| Compound | Space group | System | Functional | Remark | Result | measured |
|---|---|---|---|---|---|---|
| inverse spinel dicadmium stannate | #74 | - | PET-OMat-S (machine-learned potential) | - | lattice thermal conductivity (κxx + κyy + κzz)/3 at room temperature 7.317 W m⁻¹ K⁻¹; mean κ_lat of the monoisotopic crystal at room temperature 7.429 W m⁻¹ K⁻¹ | - |
| Hf2ZrCN2 | #156 | - | optB86b-vdW | - | cell volume per atom 12 A^3/atom | - |
| Al7P2As3Sb2 | R3m | +3% biaxial strain in the (10-10) plane, other dimensions held | TASK | - | calculated minimum direct energy gap 1.504 eV | - |
| CuPd | #156 | - | HSEsol+SOC | - | calculated bandgap energy 0.0 eV | CuPd (Pm-3m): band gap 0 eV (metallic, no gap) |
| Cd2YBiO6 | #146 | - | DFT (r2SCAN) | - | electron effective mass m* 0.29 m₀ | - |
| copper(I) chromite | #63 | -1.5% [100] uniaxial strain | optPBE-vdW | - | magnetic moment 0.0 Bohr magnetons per atom | - |
| Al2GaB2P5 | Cm | - | DFT (r2SCAN) | - | frequency of the lowest Γ-point optical mode (negative values denote imaginary frequencies) 110.3 cm^-1 | - |
| KAgAl2S4 | #121 | - | hybrid DFT (HSE06) | - | C44 0.79 GPa; highest phonon frequency at q = 0 for the cell used in the calculation 474.9 cm^-1; Hill-averaged Poisson ratio 0.427 | - |
| SrPb4Se5 | #71 | cell parameters taken from SrSn4Se5 | B3LYP | - | calculated minimum direct energy gap 1.726 eV | - |
| Au4Ga3 | #139 | cell parameters taken from Au4Al3 | DFT-PBEsol | - | frequency of the lowest Γ-point optical mode (negative values denote imaginary frequencies) 32.07 cm^-1 | - |
| CuAgCd2Ga2Se6 | #1 | - | DFT (LDA) | doubtful: it includes the strain energy of another functional's geometry | energy of mixing ΔE_mix (reference states: AgCdGaSe3 and CuCdGaSe3, both in space group Cm) 3.389 meV/atom | - |
| Ga2AlP3 | #119 | under an applied pressure of 1.5 GPa | DFT-PBEsol | - | frequency of the lowest Γ-point optical mode (negative values denote imaginary frequencies) 93.09 cm^-1; lattice thermal conductivity (κxx + κyy + κzz)/3 at room temperature 47.11 W m⁻¹ K⁻¹; phonon thermal conductivity perpendicular to the c-axis at room temperature 50.13 W m⁻¹ K⁻¹; mean κ_lat of the monoisotopic crystal at room temperature 48.35 W m⁻¹ K⁻¹ | - |
| rhombohedral BaBiO3 | R-3 | +2.25% biaxial strain in the (11-20) plane | DFT (r2SCAN) | doubtful: the cells may differ in a second way, such as a distortion that only some of them made, so their differences needn't come from the stated change; without LO-TO splitting | highest Γ-point phonon frequency 507 cm^-1 | unstrained BaBiO3 (monoclinic distorted perovskite, C2/m): highest zone-centre phonon 570 cm⁻¹ (Raman scattering) |
| CrMn2Ni | #225 | (001) in-plane biaxial strain of +2.4% | PET-OMat-S (machine-learned potential) | - | strain energy 5.734 meV/atom; half-trace of the in-plane stress tensor (compression negative) 3.654 GPa | - |
| HgSc4As4S | R3m | - | hybrid DFT (HSE06) | - | enthalpy of formation -1.0 eV per atom | - |
| PdGa7 | #225 | - | DFT-PBEsol | without LO-TO splitting | highest Γ-point phonon frequency 186 cm^-1 | - |
| TiMoGe2Si2 | #38 | -2% [001] uniaxial strain | PBEsol+DMFT | - | max. long-lived d moment (PM state) 0.148 Bohr magnetons; largest instantaneous d-electron local moment 1.729 Bohr magnetons; quasiparticle mass renormalization 1.101 | - |
| Cd4Zn2Se5Te | #156 | under an applied pressure of 0.5 GPa | hybrid DFT (HSE06) | - | calculated minimum direct energy gap 0.777 eV | - |
| CdZrZn2 | P4/mmm | - | DFT-PBEsol | - | frequency of the lowest Γ-point optical mode (negative values denote imaginary frequencies) 90.35 cm^-1 | - |
| Mg4O3S | #121 | under an applied pressure of 12 GPa | DFT-PBEsol | - | static εr 9 | - |
| Mg2HfTiAg8 | #71 | - | r2SCAN+SOC | doubtful: it includes the strain energy of another functional's geometry | enthalpy of formation -0.1 eV per atom | - |
| CoCu | #221 | - | PBEsol+DMFT | - | max. long-lived d moment (PM state) 1.229 Bohr magnetons; largest instantaneous d-electron local moment 1.703 Bohr magnetons; quasiparticle mass renormalization 3.441 | - |
| InAlSSe | Pm | - | rVV10 | - | electron effective mass m* 0.15 m₀ | - |
| Al5P2As3 | #44 | - | vdW-DF-C09 | - | hole eff. mass (directional harmonic avg.) 0.322 m₀ | - |
| LuTeH | #187 | - | PET-OMat-S (machine-learned potential) | - | cell volume per atom 18 A^3/atom | - |
| Ta4Ti3 | #191 | - | DFT (r2SCAN) | - | frequency of the lowest Γ-point optical mode (negative values denote imaginary frequencies) 50.13 cm^-1 | - |
| K2CdSiO4 | I-4 | - | MACE-MPA-0 (machine-learned potential) | doubtful: it relaxed to a cell whose proportions differ from the given one's by over 8% | GH 20.21 GPa; Hill Young's modulus EH 53.95 GPa; C11 110.7 GPa; C12 27.27 GPa; C13 48.85 GPa; C33 50.75 GPa | - |
| Sr2Fe2OS2Cl2 | I4/mmm | +2% uniaxial strain along [001] | hybrid DFT (HSE06) | - | magnetic moment 0.9 Bohr magnetons per atom | - |
| GaBiSbInO6 | #146 | under an applied pressure of 2 GPa | DFT-PBEsol | - | static εr 28 | - |
| GaAlB2N4 | #8 | - | DFT-PBEsol | without LO-TO splitting | highest Γ-point phonon frequency 990 cm^-1 | - |
| Sc2InAl2N5 | #166 | - | hybrid DFT (HSE06) | doubtful: it includes the strain energy of another functional's geometry | enthalpy of formation -1.2 eV per atom | - |
| KAgTiF6 | #149 | - | DFT (r2SCAN) | - | frequency of the lowest Γ-point optical mode (negative values denote imaginary frequencies) -28.66 cm^-1; average high-frequency dielectric constant 2.219; static refractive index n(0) averaged over directions 1.490; ne − no -0.102 | - |